Calculated properties

NaCdI3 in R-3, No. 148 was studied in DFT-LDA, where its formation enthalpy equals -1.12 eV per atom.

C6H8O4 in P1, No. 1 (at 1 gigapascals) was studied in TASK (remark: doubtful), where its electron effective mass m* equals 2.79 mₑ.

Within PET-OMAD-S (machine-learned potential), La4Bi3Te in Pmmm, No. 47 is found to have a cell volume per atom of 35.2 Å³ per atom.

Ti8Sn in I4/mmm, No. 139 was studied in GGA-PBEsol, where its computed energy gap equals 0.00 eV.

Within r2SCAN meta-GGA, FeCo2Ni2Pt in Amm2, No. 38 (Amm2 atomic arrangement with 50% mixed pairs) is found to have a formation enthalpy of -0.12 eV per atom.

Within r2SCAN meta-GGA, NiMoSb2 in P63/mmc, No. 194 is found to have an elastic stiffness c33 of 226.3 GPa, an elastic stiffness c44 of 112.5 GPa, a VRH Poisson's ratio of 0.284, a polycrystalline longitudinal sound velocity of 5.057 km/s, a transverse wave speed cT in a polycrystalline solid of 2.778 km/s and a θD from the mean sound velocity of 347.6 K.

Within r²SCAN+D4, CsBe4Sb3 in P4/mmm, No. 123 (fixed CsBe4As3 cell) is found to have a computed energy gap of 0.00 eV.

Within GGA-PBEsol, CdGaSbSe in R3m, No. 160 is found to have a lowest zone-centre optic mode frequency (negative when imaginary) of 37.91 cm-1.

Mg2FePN4 in Fmm2, No. 42 was studied in r2SCAN meta-GGA, where its maximum site-projected spin moment equals 3.834 μ_B.

Within HSE06 hybrid DFT, Mn2FePt9 in P-3m1 is found to have a cell volume per atom of 14.9 Å³ per atom.

Within optB88-vdW, TaNb5N6 in Amm2, No. 38 (remark: doubtful: it includes the strain energy of another functional's geometry) is found to have a formation enthalpy of -1.44 eV per atom.

GaGeTe3 in P-31m, No. 162 was studied in HSE06 hybrid DFT, where its computed energy gap equals 0.60 eV.

La2Ag2ZnCd in P-3m1, No. 164 was studied in r2SCAN meta-GGA, where its density ρ equals 7.570 g/cm^3, its average nearest-neighbour interatomic distance equals 2.971 Å, its lattice parameter along the a axis equals 4.847 Å, its c equals 14.47 Å and its ⟨dNN⟩ (Ag site, 3-fold coordination) equals 2.799 Å.

Mg3Cd2ZnSe6 in P3m1, No. 156 was studied in PET-OMat-S (machine-learned potential), where its elastic stiffness c44 equals 15.06 GPa, its VRH Poisson's ratio equals 0.338, its polycrystalline longitudinal sound velocity equals 4.016 km/s, its transverse wave speed cT in a polycrystalline solid equals 1.986 km/s and its θD from the mean sound velocity equals 220.2 K.

BaSrMgLaTe4 in P2/m, No. 10 was studied in HISS, where its cell volume per atom equals 34.7 Å³ per atom.

Within optB88-vdW, Sc2Co3Si in P63/mmc, No. 194 is found to have a density of electronic states g(E) within roughly 0.4 eV on either side of the Fermi level of 0.977 states/eV per atom.

Within GLLB-SC, LiCd2GaS4 in I-4 (+1.5% biaxial strain in the (001) plane) is found to have an electron effective mass m* of 0.25 mₑ.

TiNb3W3Al in R3, No. 146 was studied in HSE06 hybrid DFT, where its computed energy gap equals 0.00 eV.

Within GGA-PBEsol, pyrochlore bismuth iridate is found to have a cell volume per atom of 12.4 Å³ per atom.

Within HSE06 hybrid DFT, CdGa2PbAs4 in I-42m, No. 121 is found to have a cell volume per atom of 26.1 Å³ per atom.

Within DFT-LDA, SrNiBr6 in R-3, No. 148 (remark: doubtful: it includes the strain energy of another functional's geometry) is found to have a formation enthalpy of -1.15 eV per atom.

C6H11NO5 in P1 (at 2 GPa) was studied in DD-PBE0, where its computed energy gap equals 8.71 eV.

Within GGA-PBEsol, Ag2HgSiSe3Te in Cm, No. 8 is found to have a cell volume per atom of 26.4 Å³ per atom.

Experimentally, YNbO4 (C2/c) has a volume of 12.36 Å³/atom (diffraction). yttrium niobate in I41/amd, No. 141 was studied in r2SCAN meta-GGA, where its cell volume per atom equals 14.6 Å³ per atom.

Within HSE06 hybrid DFT, IrNi4Ag in P3m1, No. 156 is found to have a density of electronic states g(E) within roughly 0.2 eV on either side of the Fermi level of 0.297 states/eV per atom, a spin polarisation of the electronic states near the Fermi level of -9.76 % and a maximum site-projected spin moment of 1.215 μ_B.

TaPd9Ga2 in I4/mmm (I4/mmm order with 67% unlike pairs) was studied in HSE06 hybrid DFT, where its density of electronic states g(E) within roughly 0.4 eV on either side of the Fermi level equals 0.258 states/eV per atom.

SrCoPdO6 in P-31m, No. 162 was studied in GGA-PBEsol, where its formation enthalpy equals -1.14 eV per atom.

Within r2SCAN meta-GGA, NaCuS in Cmcm, No. 63 is found to have an electron effective mass m* of 0.17 mₑ.

Within PET-MAD-S 1.6 (machine-learned potential), K2InGaTe4 in I-4, No. 82 (I-4 atomic arrangement with 100% mixed pairs) is found to have a cell volume per atom of 38.4 Å³ per atom.

Within r2SCAN meta-GGA, Pd7PbP2 in I4/mmm, No. 139 is found to have a reflectivity at 589 nm of 56.89 %, a refractive index at 589 nm of 2.516, an extinction coefficient at 589 nm of 3.314, a refractive index at 193 nm of 1.449 and an extinction coefficient at 193 nm of 1.521.

Within SevenNet-0 (machine-learned potential), GaIn3AlN5 in R3m is found to have a bulk elastic modulus of 139 GPa.

Within GGA-PBEsol, Ta2Co3Ag2 in R3m, No. 160 is found to have a cell volume per atom of 14.5 Å³ per atom.